First-principles data

Calculations on Ta2Nb2CN3 (space group P3m1) with PBE yield a ΔE<sub>f</sub> of -0.99 eV atom⁻¹.

With PBEsol, we obtain for Al<sub>3</sub>CuNi (space group P3m1) (pressure: 10 GPa) a relative volume change of -6.500 %.

With PBE, we obtain for B1 LiCl a mean atomic volume of 17.2 Å3/atom. Measurements on it find a volume of 17.00 Å³/atom (diffraction).

Calculations on HfTiCN (space group P4/mmm) ((001) in-plane biaxial strain of +0.75%) with r2SCAN yield a calculated band gap of 0.00 eV.

With PBE, we obtain for L12 InPt<sub>3</sub> an average DOS within approximately ±0.2 eV of the Fermi level of 0.778 states/eV per atom and a ⟨v<sub>F</sub>⟩ of 3.844 10⁵ m/s.

With rev-vdW-DF2, we obtain for CrPS<sub>4</sub> (space group C2/m) ((001) in-plane biaxial strain of -2.25%) a mean atomic volume of 19.4 Å3/atom. When unstrained CrPS4 (C2) is measured, the volume is 20.16 Å³/atom (diffraction).

With r2SCAN, we obtain for MoTaHfC<sub>3</sub> (space group P-3m1) (P-3m1-type order, 0% pairs of dissimilar atoms) an average DOS within approximately ±0.4 eV of the Fermi level of 0.336 states/eV per atom and a ΔE vs. P3m1 order of 16.13 meV per atom.

Calculations on Sr2HfRuO6 (space group C2/m) with HSEsol yield a magnetic moment of 0.20 μB/atom.

Calculations on Pb<sub>2</sub>Cs<sub>2</sub>Cl<sub>3</sub>Br<sub>3</sub> (space group P-4m2) with PBE yield a ΔE<sub>f</sub> of -1.47 eV atom⁻¹.

With PET-MAD-S 1.6 (machine-learned potential), we obtain for In<sub>2</sub>AsP (space group P2<sub>1</sub>/m) (remark: without LO-TO splitting) a highest Γ-point phonon frequency of 446 cm-1.

With vdW-DF-cx, we obtain for Co<sub>2</sub>Cu<sub>2</sub>Ag (space group R3m) (keeping the AgCu<sub>2</sub>Al<sub>2</sub> lattice) a magnetic moment of 0.68 μB/atom.

Calculations on Zn<sub>3</sub>Mg<sub>2</sub>O<sub>5</sub> (space group Imm2) with MACE-MPA-0 (machine-learned potential) yield a mean atomic volume of 12.3 Å3/atom.

Calculations on NbSiC<sub>2</sub> (space group P6<sub>3</sub>mc) with PBEsol yield a mean atomic volume of 12.2 Å3/atom.

With PBE, we obtain for Pt<sub>2</sub>Fe<sub>5</sub>Os (space group Cmmm) a mass per unit volume of 13.74 g/cm^3, an avg. NN distance r<sub>NN</sub> of 2.622 Å, a cell parameter a of 7.384 Å, a cell parameter along the b axis of 7.501 Å, a unit-cell edge length c of 3.751 Å and a mean distance between the osmium site and the 12 closest atoms of 2.640 Å.

With r2SCAN, we obtain for SnGeC (space group Imm2) a ΔE<sub>f</sub> of 0.60 eV atom⁻¹.

Calculations on ZnGaInO<sub>4</sub> (space group R3m) with HSE06 yield a calculated minimum direct band gap of 2.788 eV. Experimentally, ZnGaInO4 (R-3m) has a band gap of 3.27 eV (powder, optical gap).